Simulation summary

Hf3Te2 (space group I4/mmm, #139), (001) biaxial strain, ε = +1.5%
functional: vdW-DF-C09
V/N: 24 Å³ per atom

Al3In3NP5 (space group P3m1, #156), at a pressure of 4.5 GPa
functional: PET-OMat-S (machine-learned potential)
V/N: 21 Å³ per atom

Sn8CuCo (space group C222, #21)
functional: SevenNet-l3i5 (machine-learned potential)
V/N: 24 Å³ per atom

NiFe2Re (space group P4/mmm, #123), at a pressure of 2.5 GPa
functional: SOGGA
remark: doubtful: it relaxed to a cell whose proportions differ from the given one's by over 8%
V/N: 11 Å³ per atom

CdGePSb (space group I212121)
functional: hybrid DFT (HSE06)
V/N: 27 Å³ per atom

In4Ga3AlSb8 (space group P-4m2)
functional: DFT (r2SCAN)
V/N: 32 Å³ per atom

LiZnSbO4 (space group I-4)
functional: DFT (PBEsol)
V/N: 14 Å³ per atom

AlZnCuTi (space group Pmmm, #47)
functional: PET-OMat-S (machine-learned potential)
V/N: 15 Å³ per atom

TaLi3Se4 (space group P-43m, #215)
functional: rSCAN
V/N: 31 Å³ per atom

ordered RhCd0.5Hg1.5 (space group Cmmm, #65), -3% uniaxial strain parallel to [010]
functional: DFT (r2SCAN)
V/N: 18 Å³ per atom

In2ZnAg3 (space group P4/mmm, #123)
functional: DFT (PBEsol)
V/N: 18 Å³ per atom

Mo2NbC2N (space group Amm2, #38)
functional: HISS
V/N: 10 Å³ per atom

chalcopyrite AlAgSe2 (space group I-42d, #122), +2% uniaxial strain parallel to [100]
functional: PET-OMAD-S (machine-learned potential)
V/N: 24 Å³ per atom
experiment: unstrained AlAgSe2 (I-42d): volume 23.83 Å³/atom (diffraction)

IrO2 (space group P42/mnm)
functional: TM
V/N: 11 Å³ per atom
experiment: volume 10.68 Å³/atom (diffraction)

H2AlCl5 (space group P1, #1)
functional: rVV10
V/N: 22 Å³ per atom

Al2In2SrBa (space group P4mm, #99)
functional: hybrid DFT (HSE06)
V/N: 30 Å³ per atom